Simulation summary

When LaNi3 (space group R-3m) (-1% [1-100] uniaxial strain) is calculated with PET-OMat-S (machine-learned potential), the average volume per atom is 15 Å^3/atom. As measured, unstrained LaNi3 (R-3m) has a volume of 15.56 Å³/atom (diffraction).
When CuAl2 (space group P-3m1) (on the lattice of NiAl2) is calculated with revPBE, the DOS within ~0.2 eV of EF is 0.261 states/eV per atom and the Fermi velocity averaged over the Fermi surface is 9.547 10⁵ m/s.
When Mg4TlSb (space group R-3m) is calculated with PET-OMAD-S (machine-learned potential), the stiffness matrix element C44 is 27.34 GPa, the polycrystalline Poisson's ratio ν (Hill average) is 0.248, the longitudinal wave speed cL in a polycrystal is 4.088 km/s, the shear sound speed (polycrystalline) is 2.367 km/s and the Debye temperature (elastic) is 265.1 K.
When Co10NiCu (space group P3m1) (+1.6% biaxial (0001) strain at constant perpendicular cell length) is calculated with PBE, the average nearest-neighbor distance is 2.478 angstrom, the minimum first-shell coordination distance d_min of Ni is 2.510 angstrom and the longest Ni bond length in the first coordination shell is 2.542 angstrom.